{"formula": "CoPtF6", "sg": "R-3", "xc": "HSE06", "volume per atom [A^3/atom]": 13.0, "expt.": "volume 12.46 Å³/atom (diffraction)"}
{"formula": "pyrochlore Ca2Ta2O7", "case": "at 2.5 GPa", "xc": "r²SCAN", "volume per atom [A^3/atom]": 12.7, "expt.": "Ca2Ta2O7 (Fd-3m) at ambient pressure: volume 12.67 Å³/atom (diffraction)"}
{"formula": "Li2AuI", "sg": "Fm-3m", "xc": "SevenNet-l3i5 (machine-learned potential)", "volume per atom [A^3/atom]": 21.6}
{"formula": "LuVN2", "sg": "P6_3/mmc", "xc": "HSE06", "volume per atom [A^3/atom]": 10.5}
{"formula": "ScAl2Si2", "sg": "P-3m1", "xc": "LDA", "volume per atom [A^3/atom]": 17.8}
{"formula": "CsVN2", "sg": "Fd-3m", "xc": "rev-vdW-DF2", "volume per atom [A^3/atom]": 18.3}
{"formula": "hexagonal BaF2", "xc": "PBEsol", "volume per atom [A^3/atom]": 16.4, "expt.": "BaF2 (Fm-3m): volume 19.86 Å³/atom (diffraction)"}
{"formula": "SnS2", "sg": "R-3m", "xc": "HSE06+D3(BJ)", "volume per atom [A^3/atom]": 21.8}
{"formula": "V3Cu2", "sg": "I4/mmm", "xc": "r²SCAN", "volume per atom [A^3/atom]": 12.5}
{"formula": "orthorhombic SiS2", "case": "-3% [100] uniaxial strain", "xc": "HSE06+D3", "volume per atom [A^3/atom]": 25.8, "expt.": "unstrained SiS2 (Ibam): volume 24.65 Å³/atom (diffraction)"}
{"formula": "Ba2HfPdO6", "sg": "Fm-3m", "xc": "PET-OMAD-S (machine-learned potential)", "volume per atom [A^3/atom]": 13.4}
{"formula": "ordered Rb1.5K0.5Se", "sg": "P-4m2", "xc": "PBEsol+D3", "volume per atom [A^3/atom]": 39.7}
{"formula": "Ca2NI", "sg": "P6_3/mmc", "case": "at 1 GPa", "xc": "PBEsol", "volume per atom [A^3/atom]": 21.6}
{"formula": "Ir3In2Al", "sg": "P4/mmm", "case": "(001) biaxial strain, ε = +1.2%", "xc": "HSE06", "volume per atom [A^3/atom]": 15.7}
{"formula": "ordered W0.75Mo0.25N", "sg": "P-6m2", "xc": "PBEsol", "volume per atom [A^3/atom]": 10.0}
{"formula": "CdSnO3", "sg": "Cmcm", "xc": "N12", "volume per atom [A^3/atom]": 12.0}
{"formula": "Fe2Rh4SnPb", "sg": "Cmmm", "xc": "r²SCAN", "volume per atom [A^3/atom]": 15.3}
{"formula": "Y2S2Se", "sg": "Immm", "xc": "PBEsol", "volume per atom [A^3/atom]": 26.7}
{"formula": "Hf5Zn", "sg": "P-62m", "xc": "PET-MAD-S 1.6 (machine-learned potential)", "volume per atom [A^3/atom]": 20.9}
{"formula": "ordered Mg0.75Hg0.25Se", "sg": "P-43m", "xc": "r²SCAN", "volume per atom [A^3/atom]": 27.0}
{"formula": "Ta2AlC MAX phase", "sg": "P6_3/mmc", "xc": "r²SCAN+SOC", "volume per atom [A^3/atom]": 14.2}
{"formula": "ZrTi2N3", "sg": "P4/nmm", "xc": "mBEEF", "volume per atom [A^3/atom]": 10.4}
{"formula": "Hf3NbCN3", "sg": "Immm", "xc": "r²SCAN+SOC", "volume per atom [A^3/atom]": 11.6}
{"formula": "Cs2Sr2AsBi", "sg": "P4mm", "xc": "r²SCAN", "volume per atom [A^3/atom]": 45.9}
{"formula": "La2Se3", "sg": "Pnma", "xc": "MACE-MPA-0+D3(BJ) (machine-learned potential)", "volume per atom [A^3/atom]": 27.4}
{"formula": "SnB2O3Cl2", "sg": "P31m", "xc": "r²SCAN+rVV10", "volume per atom [A^3/atom]": 13.0}
{"formula": "BeCdHgS3", "sg": "P3m1", "xc": "LDA", "volume per atom [A^3/atom]": 20.6}
{"formula": "RbLiO", "sg": "F-43m", "xc": "LDA", "volume per atom [A^3/atom]": 17.6, "expt.": "RbLiO (Pnma): volume 17.11 Å³/atom (diffraction)"}
{"formula": "AlGaPSb", "sg": "Pmc2_1", "xc": "PBEsol+D3(BJ)", "volume per atom [A^3/atom]": 23.7}
{"formula": "MgZrPtAg", "sg": "F-43m", "xc": "PBEsol", "volume per atom [A^3/atom]": 17.6}
{"formula": "ZrPtNi4", "sg": "F-43m", "case": "at 5 GPa", "xc": "N12", "volume per atom [A^3/atom]": 12.3}
{"formula": "HfV3P2", "sg": "I4mm", "case": "(110) biaxial strain, ε = -0.75%", "xc": "PBEsol", "volume per atom [A^3/atom]": 13.5}